Computed values

crystal & symmetry & system & method & remark & result & lab value \\
\hline
BaCu$_2$P$_4$ & No. 70 & substitutional arsenic impurity at the phosphorus site, 1 out of 24 & hybrid DFT (HSE06) & - & ΔE$_{sub}$ 0.23 eV & - \\
Co$_3$Al$_2$B$_2$(100) & No. 65 & 4.4 Å thin film & BEEF-vdW & doubtful: it includes the strain energy of another functional's geometry & surface formation energy 2.84 J m⁻² & - \\
V4MoMn5 & P4/mmm & (101) surface, 11.2 Å film & hybrid DFT (HSE06) & - & work function Φ 3.81 eV & - \\
Cd7ZnSe5Te3 & P3m1 & neutral Te-on-Se antisite (site 3 of 5), 48-atom cell & hybrid DFT (HSE06) & - & average outward displacement of the defect's nearest neighbors 0.136 angstrom; largest host-atom relaxation distance 0.139 angstrom & - \\
PbO & P63mc & sheet, 1 layer & vdW-DF-cx & doubtful: it includes the strain energy of another functional's geometry & formation enthalpy -1.00 eV/atom & - \\
Pd$_3$CuGa$_2$ & No. 123 & - & MACE-MPA-0 (machine-learned potential) & without LO-TO splitting & top zone-centre optical mode 179 cm^-1 & - \\
CsLi2Sb & Pmmn & - & PET-MAD-S 1.6 (machine-learned potential) & - & modulus of rigidity (Hill average) 10.82 GPa; Young's modulus (Voigt–Reuss–Hill average) 26.31 GPa; Poisson's ratio (Voigt–Reuss–Hill average) 0.216; longitudinal sound velocity v$_l$ (polycrystalline) 2.933 km/s; isotropic aggregate V$_S$ 1.765 km/s; θ$_D$ from elastic constants 182.9 K & - \\
Ca$_3$Pt$_4$Ga$_2$(110) & No. 12 & 7.8 Å thin film & hybrid DFT (HSE06) & doubtful: it includes the strain energy of another functional's geometry & surface formation energy 1.07 J m⁻² & - \\
Cu2RhSe4 & P2/m & Cl substituting for Se (next to 2 Cu and 2 Rh), 1 in 16 & hybrid DFT (HSE06) & - & ΔE$_{sub}$ -0.58 eV & - \\
MgRhZn & - & (001)-oriented film, roughly 14 angstroms thick, using the ordered phase's crystallographic axes, outermost magnesium atoms replaced by silver & DFT-PBEsol & - & avg. NN distance r$_{NN}$ 2.571 angstrom; thickness excluding van der Waals radii 10.99 angstrom; nearest-neighbor distance between a substituted site and the rest of the film 2.677 angstrom & - \\
Nb$_2$S(100) & No. 12 & 20.4 Å thin film & DFT-PBEsol & - & density of states within about 0.2 eV of the Fermi energy 0.610 states/eV per atom & - \\
Y$_2$Te$_3$(001) & No. 70 & 12.9 Å thin film & DFT (r2SCAN) & - & conduction band minimum below the vacuum level 3.80 eV & - \\
MgNi$_2$As & No. 63 & - & DFT (r2SCAN) & - & theoretical bandgap energy 0.00 eV & - \\
TaV2N & C2/m & (001) surface, 11.3 Å film & DFT-PBEsol & doubtful & maximum spin magnetic moment on a single atom 0.879 Bohr magnetons & - \\
MgMn$_2$F$_6$(0001) & No. 148 & 20.3 Å thin film & MACE-MPA-0 (machine-learned potential) & doubtful: the cell's symmetry or starting geometry may have kept it from a lower structure & surface formation energy 0.58 J m⁻² & - \\
α-NiMoO4 & C2/m & - & PBEsol+SOC & - & maximum spin magnetic moment on a single atom 1.512 Bohr magnetons; maximum magnitude of the site-projected orbital moment 0.149 Bohr magnetons & ordered moment 1.45 μB (for Ni, 1.5 K, neutron powder diffraction) \\